{"formula": "InAlPSb", "sg": "P3m1", "xc": "SevenNet-0 (machine-learned potential)", "remark": "without LO-TO splitting", "top optical phonon [cm-1]": 399}
{"formula": "ordered Al0.25In0.75N", "sg": "Amm2", "xc": "DFT-PBEsol", "volume [Å³/atom]": 15}
{"formula": "tetragonal AgGaS2", "case": "-1.6% biaxial strain in the (110) plane", "xc": "DFT-HSE06", "remark": "doubtful: two programs disagree under PBEsol", "energy relative to the unstrained cell [meV/atom]": 3.682}
{"formula": "WCo3Ni4", "sg": "I4/mmm", "xc": "MACE-MPA-0 (machine-learned potential)", "bulk modulus [GPa]": 228}
{"formula": "LaZnHfAs3", "sg": "P21/m", "case": "+2.4% uniaxial strain along [001]", "xc": "DFT-r2SCAN", "lattice constant a [Å]": 7.962, "lattice constant b [Å]": 3.963, "lattice constant c [Å]": 9.144, "density [g/cm³]": 7.271, "mean distance to the nearest neighbour [Å]": 2.649, "shortest distance from La to its first shell of neighbours [Å]": 3.011}
{"formula": "Rb2ZrI3Br3", "sg": "R-3m", "case": "at 1 GPa", "xc": "DFT-PBEsol", "volume [Å³/atom]": 36}
{"formula": "MgZrPdAg", "sg": "F-43m", "case": "on the lattice of MgZrPdZn", "xc": "PET-OMat-S (machine-learned potential)", "bulk modulus [GPa]": 126}
{"formula": "Ca2ZnO3", "sg": "P-3m1", "xc": "DFT-HSE06", "calculated band gap [eV]": 4.7}
{"formula": "PdPt2AgO6", "sg": "Cmmm", "xc": "SCAN", "reflectance at 589 nm [%]": 35.12, "refractive index at 589 nm": 3.380, "extinction coefficient at 589 nm": 1.286, "refractive index at 193 nm": 1.606, "extinction coefficient at 193 nm": 1.675}
{"formula": "C4H10N2O4", "sg": "P212121", "case": "-1.5% biaxial strain in the (001) plane, other dimensions held", "xc": "r2SCAN+D3(BJ)-ATM", "calculated smallest direct gap [eV]": 5.407, "observed": "unstrained C4H10N2O4 (P212121): optical gap 5.1 eV (single crystal, UV-vis absorbance and diffuse reflectance edge)"}
{"formula": "In5BAs6", "sg": "Pm", "xc": "WC", "remark": "doubtful: it includes the strain energy of another functional's geometry", "energy of formation [eV/atom]": 0.0}
{"formula": "GeTiO3", "sg": "P4mm", "case": "at 8 GPa", "xc": "DFT (LDA)", "calculated band gap [eV]": 1.4}
{"formula": "Mn8CoNi3Al4", "sg": "P-43m", "case": "+1.6% uniaxial strain along [110]", "xc": "DFT-PBEsol", "remark": "doubtful", "density [g/cm³]": 7.036, "mean distance to the nearest neighbour [Å]": 2.454, "shortest distance from Co to its first shell of neighbours [Å]": 2.445, "longest distance from Co to its first shell of neighbours [Å]": 2.473, "mean transverse strain [%]": -0.522}
{"formula": "MgCN2", "sg": "R-3m", "xc": "M06-SX", "calculated band gap [eV]": 5.7}
{"formula": "SrHfSb2O8", "sg": "P-3", "case": "on the lattice of SrHfP2O8", "xc": "DFT (LDA)", "mean electron mass [m_e]": 0.40}
{"formula": "Ga2B6N5P3", "sg": "P3m1", "case": "on the lattice of Al2B6N5P3", "xc": "DFT-HSE06", "calculated band gap [eV]": 1.2}